How well do first-principles methods describe Gd3Ga2 (I4/mcm)?

Volume: calculated: r2SCAN 25.9 Å³/atom | expt.: 25.62 Å³/atom (diffraction)